DFT results

Within r2SCAN+rVV10, Mg2GeZnO4 (space group Pmm2) (on the lattice of Mg2SnZnO4) (remark: without LO-TO splitting) is found to have a highest Γ-point phonon frequency of 578 cm⁻¹. Within GGA-PBEsol, trigonal GaBAs$_{2}$ (space group P3m1) (remark: without LO-TO splitting) is found to have a highest Γ-point phonon frequency of 628 cm⁻¹. monoclinic SiAs (space group C2/m) (at 1.5 GPa) was studied in HSE06+D3(BJ) (remark: without LO-TO splitting), where its highest Γ-point phonon frequency equals 547 cm⁻¹. Within r²SCAN, quaternary Heusler MnCoNiSn (space group F-43m) (-1% biaxial strain in the (001) plane) (remark: without LO-TO splitting) is found to have a highest Γ-point phonon frequency of 240 cm⁻¹. tetragonal Pd$_{2}$CuGa (space group P4/mmm) was studied in HSE12s (remark: without LO-TO splitting), where its highest Γ-point phonon frequency equals 220 cm⁻¹. Cs3La3S3Te2Se (space group Cm) was studied in SevenNet-0 (machine-learned potential) (remark: without LO-TO splitting), where its highest Γ-point phonon frequency equals 188 cm⁻¹. orthorhombic Rb$_{3}$CuI$_{2}$ (space group Immm) (biaxial ε$_{∥}$ = +1%, (001) plane) was studied in SG4 (remark: without LO-TO splitting), where its highest Γ-point phonon frequency equals 74 cm⁻¹. Within r²SCAN, monoclinic Ga$_{3}$Al$_{2}$As$_{3}$P$_{2}$ (space group Cm) (applied [001]–[010] shear of +1.5%) (remark: without LO-TO splitting) is found to have a highest Γ-point phonon frequency of 432 cm⁻¹. Within r²SCAN, hexagonal CsBeAs (space group P-6m2) (remark: without LO-TO splitting) is found to have a highest Γ-point phonon frequency of 512 cm⁻¹. trigonal TiAgAl$_{3}$ (space group P3m1) was studied in GGA-PBEsol (remark: without LO-TO splitting), where its highest Γ-point phonon frequency equals 341 cm⁻¹. tetragonal Ru$_{2}$Rh$_{4}$In$_{5}$Ga (space group I4mm) ([110] axis strained uniaxially by +2%) was studied in GGA-PBEsol (remark: without LO-TO splitting), where its highest Γ-point phonon frequency equals 232 cm⁻¹. Within GGA-PBEsol, trigonal Cu$_{2}$Ga$_{2}$Sn (space group P-3m1) (remark: without LO-TO splitting) is found to have a highest Γ-point phonon frequency of 174 cm⁻¹. Within r²SCAN, TiVAl2 (space group I4/mmm) (remark: without LO-TO splitting) is found to have a highest Γ-point phonon frequency of 340 cm⁻¹. YSbO4 (space group P21/c) was studied in r2SCAN+D3(BJ) (remark: without LO-TO splitting), where its highest Γ-point phonon frequency equals 765 cm⁻¹. Within r2SCAN+D3(BJ), orthorhombic InSbS$_{3}$ (space group Cmc2$_{1}$) ([010] axis strained uniaxially by -2.4%) (remark: without LO-TO splitting) is found to have a highest Γ-point phonon frequency of 318 cm⁻¹. kesterite-type copper zinc germanium sulfide (+3% (110) biaxial strain, out-of-plane dimension fixed) was studied in GGA-PBEsol (remark: without LO-TO splitting), where its highest Γ-point phonon frequency equals 333 cm⁻¹. monoclinic WMo$_{2}$STe$_{3}$Se$_{2}$ (space group Cm) was studied in rVV10 (remark: without LO-TO splitting), where its highest Γ-point phonon frequency equals 351 cm⁻¹. hexagonal MnB$_{2}$ (space group P6$_{3}$/mmc) (with the lattice vectors of WB$_{2}$) was studied in GGA-PBEsol (remark: without LO-TO splitting), where its highest Γ-point phonon frequency equals 839 cm⁻¹. triclinic NaLiCdSiS$_{2}$Se$_{2}$ (space group P1) was studied in r²SCAN (remark: without LO-TO splitting), where its highest Γ-point phonon frequency equals 516 cm⁻¹. tetragonal Sc$_{2}$Se (space group I4/mmm) (with the lattice vectors of Sc$_{2}$Te) was studied in r²SCAN (remark: without LO-TO splitting), where its highest Γ-point phonon frequency equals 276 cm⁻¹. Within PET-OMAD-S (machine-learned potential), trigonal Al$_{6}$P$_{4}$AsSb (space group P3m1) (remark: without LO-TO splitting) is found to have a highest Γ-point phonon frequency of 447 cm⁻¹. Within MACE-MPA-0 (machine-learned potential), rhombohedral Mg$_{2}$InNbO$_{6}$ (space group R3) (remark: without LO-TO splitting) is found to have a highest Γ-point phonon frequency of 715 cm⁻¹. orthorhombic Pb$_{2}$MgSSe$_{2}$ (space group Imm2) was studied in GGA-PBEsol (remark: without LO-TO splitting), where its highest Γ-point phonon frequency equals 218 cm⁻¹. B19 TiAu (space group Pmma) was studied in EAM (force field) (remark: without LO-TO splitting), where its highest Γ-point phonon frequency equals 217 cm⁻¹. cubic PdCu$_{4}$Sb (space group F-43m) (applied [001]–[110] shear of +3.38%) was studied in GGA-PBEsol (remark: without LO-TO splitting), where its highest Γ-point phonon frequency equals 338 cm⁻¹. monoclinic TiSnSe$_{2}$Te$_{2}$ (space group C2/m) was studied in GGA-PBEsol (remark: without LO-TO splitting), where its highest Γ-point phonon frequency equals 260 cm⁻¹. Within GGA-PBEsol, cubic RhNiCu$_{2}$ (space group Fm-3m) (remark: without LO-TO splitting) is found to have a highest Γ-point phonon frequency of 256 cm⁻¹. Within r²SCAN, orthorhombic LaY$_{2}$In (space group Pmm2) (remark: without LO-TO splitting) is found to have a highest Γ-point phonon frequency of 143 cm⁻¹. Within GGA-PBEsol, AlB5N6 (space group P3m1) (remark: without LO-TO splitting) is found to have a highest Γ-point phonon frequency of 1245 cm⁻¹. monoclinic GeIBr$_{2}$ (space group C2/m) was studied in HSE06+D3 (remark: without LO-TO splitting), where its highest Γ-point phonon frequency equals 320 cm⁻¹. Within PET-OMAD-S (machine-learned potential), rhombohedral In$_{2}$Ga$_{2}$AlSb$_{5}$ (space group R3m) (remark: without LO-TO splitting) is found to have a highest Γ-point phonon frequency of 309 cm⁻¹. In the lab, unstrained Si3N4 (P63/m) shows a highest zone-centre phonon of 1047 cm⁻¹ (Raman). cubic Si$_{3}$N$_{4}$ (applied [001]–[110] shear of +1.8%) was studied in r2SCAN+D3(BJ) (remark: without LO-TO splitting), where its highest Γ-point phonon frequency equals 995 cm⁻¹.